Simulation summary

Pd3Cu7 (space group C2/m), +2.4% uniaxial strain along [001] by MACE-MPA-0 (machine-learned potential) -> elastic strain energy 3.147 meV/atom, uniaxial stress (tension positive) 3.020 GPa
rhombohedral PuB2C (space group R-3m) by DFT-PBEsol -> magnetic moment per atom 1.16 μB/atom
chalcopyrite AGSe, [001], [110] shear strain component = +1.12% by DFT-HSE06 -> calculated VBM–CBM gap 1.45 eV; vs experimental value: unstrained AgGaSe2 (chalcopyrite, I-42d): band gap = 1.8 eV (298 K, direct)
hexagonal TiZnAl (space group P6_3/mmc), under uniaxial strain of -2% in the [1-100] direction by DFT-r2SCAN -> elastic strain energy 4.156 meV/atom, uniaxial stress (tension positive) -4.488 GPa
MoCo2Pt (space group I4/mmm) by TPSS (remark: doubtful: it includes the strain energy of another functional's geometry) -> formation enthalpy 0.02 eV/atom
tetragonal FeCo3Pt2Ni2 (space group P-4m2), P = 4 GPa by DFT (LDA) -> density of states within about 0.2 eV of the Fermi energy 1.053 states/eV per atom, spin polarization around the Fermi energy -47.74 %, maximum local spin moment 2.689 μB
tetragonal Cr2NiAu (space group P4/mmm) by MN15-L -> magnetic moment per atom 0.06 μB/atom
monoclinic CoSbSe4 (space group C2/m) by rVV10 -> mean atomic volume 23.2 Å³/atom
monoclinic Te2AsPCl2 (space group Cm) by HSE06+D3(BJ) -> mean atomic volume 24.8 Å³/atom
tetragonal Cs2MnF2Br4 (space group I4/mmm) by DFT-r2SCAN -> effective mass of electrons 0.86 m_0
cubic K2SiH6 (potassium hexahydridosilicate) (space group Fm-3m) by DFT-PBEsol -> Poisson's ratio ν_H in the Hill approximation 0.251, polycrystalline longitudinal elastic wave velocity v_l 4.795 km/s, transverse elastic wave velocity in the polycrystal 2.764 km/s, Θ_D (elastic) 395.6 K
Pt5S8Se2 (space group P-3m1), +3% uniaxial strain along [1-100], other dimensions held by rev-vdW-DF2 -> elastic strain energy 9.481 meV/atom, uniaxial stress (tension positive) 5.667 GPa
orthorhombic Ca2FeCuO4 (space group Cmmm) by DFT-r2SCAN -> density of states within about 0.2 eV of the Fermi energy 0.145 states/eV per atom, spin polarization around the Fermi energy 14.85 %, maximum local spin moment 3.216 μB
monoclinic C6Cl2N2S4 (space group P2_1/c), P = 6 GPa by r2SCAN+D3(BJ) -> mean atomic volume 13.5 Å³/atom; vs experimental value: C6Cl2N2S4 (P21/c) at ambient pressure: volume = 16.90 Å³/atom (293 K, diffraction)
cubic Na2TaBr6 (space group Fm-3m) by DFT (LDA) -> mean atomic volume 27.3 Å³/atom
rhombohedral PbSrAsBr (space group R3m), in the PbSrPBr lattice by DFT (LDA) -> calculated VBM–CBM gap 1.23 eV